Computed values

Ba3Zr2S7 (space group I4/mmm) was studied in GGA-PBEsol, where its lattice constant a equals 4.958 Å, its lattice constant c equals 25.35 Å, its density equals 4.365 g/cm³ and its mean distance to the nearest neighbour equals 2.668 Å. In experiments on Ba3Zr2S7 (I4/mmm), a = 4.998, c = 25.502 Å (295 K, diffraction).

orthorhombic IrPtSi2 (space group Pmn21) (-2% equibiaxial strain in (001)) was studied in GGA-PBEsol, where its lattice constant a equals 3.472 Å, its lattice constant b equals 5.319 Å, its lattice constant c equals 6.142 Å, its density equals 12.98 g/cm³, its mean distance to the nearest neighbour equals 2.395 Å and its shortest distance from Pt to its first shell of neighbours equals 2.391 Å.